DFT results

Within PBEsol, HfZr2TiN4 (C2) is found to have a volume per atom of 11.1 Å3/atom.
Within PET-OMat-S+D3(BJ) (machine-learned potential), CdZnSeTe (R3m) is found to have a volume per atom of 28.5 Å3/atom.
Within PBEsol, monoclinic Co4Ni3Cu (P2/m) (uniaxial strain ∥ [010]: +1%) is found to have a volume per atom of 10.5 Å3/atom.
Within PBEsol, L21 VFe2Al (under biaxial strain of +0.5% in the (001) plane) is found to have a volume per atom of 11.3 Å3/atom.
Within PBEsol, monoclinic TcPdO4 (P21/c) (under biaxial strain of +3% in the (001) plane) is found to have a volume per atom of 11.2 Å3/atom.
Experiment gives C10H5F5Fe (P21/m) at ambient pressure a volume of 10.81 Å³/atom (100 K, diffraction). monoclinic C10H5F5Fe (P21/m) (at 3 GPa) was studied in SevenNet-l3i5+D3(BJ) (machine-learned potential) (remark: doubtful: it relaxed to a cell whose proportions differ from the given one's by over 8%), where its volume per atom equals 8.9 Å3/atom.
Within CHGNet 0.3.0 (machine-learned potential), tetragonal SiZrTi2O8 (P422) is found to have a volume per atom of 9.9 Å3/atom.
Measurements on NiMnSb (F-43m) find a volume of 17.29 Å³/atom (diffraction). C1b NiMnSb was studied in LDA, where its volume per atom equals 15.8 Å3/atom.